Simulation summary

1. trigonal CuInSe2 (P3m1, trigonal), (11-20) slab, 8.1 Å thick film: PBE electron affinity 4.3 eV; vs measured: CuInSe2 (chalcopyrite, I-42d): electron affinity 4.58 eV (300 K)
2. brookite (TiO2), (010) slab, 13.9 Å thick film: HSE06 electron affinity 5.1 eV; vs measured: TiO2 (phase not stated): electron affinity 4.2 eV (approximate, solar cell photoanode)
3. anatase-type ZrO2 (I41/amd, tetragonal), (110) slab, 4.2 Å thick film: PBE electron affinity 2.5 eV; vs measured: ZrO2 (phase not stated): electron affinity 2.5 eV
4. Sb2Te3 (R-3m), sheet, 3 layers: HSE06 electron affinity 4.3 eV
5. zinc-blende HgTe, (110) slab, 4.6 Å thick film: PW91 electron affinity 3.6 eV; vs measured: HgTe (F-43m): electron affinity 5.5 eV
6. InN, slab model of the (110) surface, thickness ≈ 8 Å, Sc substituted for the outermost In: PBE electron affinity 3.5 eV
7. tetragonal Mg3ZnO4 (P4/mmm, tetragonal), (110) slab, 10.6 Å thick film: r²SCAN electron affinity 1.9 eV
8. monoclinic GeSiP2 (Cm, monoclinic), 2D form, 2 monolayers: LDA electron affinity 4.3 eV
9. trigonal SnSi2Ge3 (P3m1, trigonal), (11-20) slab, 6.1 Å thick hydrogen-passivated film: LDA electron affinity 3.1 eV
10. trigonal In2GaAlP4 (P3m1, trigonal), (11-20) slab, 4.0 Å thick film: PBE electron affinity 3.7 eV
11. In2GaPAs2 (Cm), (010) surface, 4.2 Å film: revTPSS electron affinity 3.5 eV
12. rhombohedral HfSiC2 (R3m, rhombohedral), (11-20) slab, 6.6 Å thick film: HSE06@PBE electron affinity 2.6 eV
13. Bi2Sb2SeTe2S3, 2D form: LDA electron affinity 5.2 eV
14. trigonal Al2PSb (P3m1, trigonal), (11-20) slab, 6.1 Å thick film: PBE+D3(BJ) electron affinity 4.6 eV
15. C (Fd-3m), (111) surface, 4.1 Å film, hydrogen-capped: r2SCAN+rVV10 electron affinity 0.8 eV
16. orthorhombic Y2O3 (Pccn, orthorhombic), (010) slab, 6.1 Å thick film: PBE electron affinity 2.9 eV; vs measured: Y2O3 (Ia-3): electron affinity 1.84 eV
17. CuPt-ordered GaAlAs2, (11-20) slab, 6.0 Å thick film: PBEsol electron affinity 5.0 eV
18. WZ AlAs, (10-10) slab, 7.0 Å thick film: HSE06@PBE electron affinity 3.5 eV; vs measured: AlAs (zincblende, F-43m): electron affinity 3.5 eV (298 K)
19. trigonal LaYO3 (P3m1, trigonal), (11-20) slab, 7.6 Å thick film: HSE06@PBE electron affinity 1.1 eV
20. trigonal SrZn2Sb2 (P-3m1, trigonal), (11-20) slab, 6.7 Å thick film: r²SCAN electron affinity 3.2 eV
21. GaBiSb6Se4Te8, 2D form: HSE06@PBE (remark: doubtful) electron affinity 4.4 eV
22. orthorhombic Ge5Si (Imm2, orthorhombic), (010) slab, 12.1 Å thick hydrogen-passivated film: r²SCAN electron affinity 3.4 eV
23. 2H-PbI2 (P-3m1, trigonal), 2D form, 3 monolayers: PBE+D3(BJ) electron affinity 3.8 eV
24. GeSe2, neutral vacancy on the germanium sublattice in a sheet, 36-atom supercell: PBE+D3(BJ) electron affinity 4.6 eV
25. chalcopyrite AgGaSe2 (I-42d), (110) surface, 4.2 Å film: PBEsol electron affinity 3.8 eV
26. W2MoS6, 2D form: HSE06@PBE electron affinity 3.7 eV
27. rhombohedral PbCdSeTe (R3m, rhombohedral), (11-20) slab, 4.3 Å thick film: HSEsol electron affinity 3.4 eV
28. WTe2, molybdenum-on-tungsten substitution in a sheet, substituted fraction x = 1/12: PBE electron affinity 3.5 eV
29. wurtzite InP (P63mc), (10-10) surface, 3.6 Å film: LDA electron affinity 3.7 eV; vs measured: InP (F-43m): electron affinity 4.4 eV (approximate value)
30. SnSeS (Imma), (110) surface, 5.3 Å film: r²SCAN electron affinity 4.7 eV
31. hexagonal GaN, (10-10) slab, 5.6 Å thick film: HSE06@PBE electron affinity 3.7 eV; vs measured: electron affinity 4.06 eV ((10-10) face, scanning tunnelling spectroscopy in vacuum)
32. rutile-type SiO2, (100) slab, 16.9 Å thick film: SCAN electron affinity 3.8 eV; vs measured: SiO2 (phase not stated): electron affinity 0.9 eV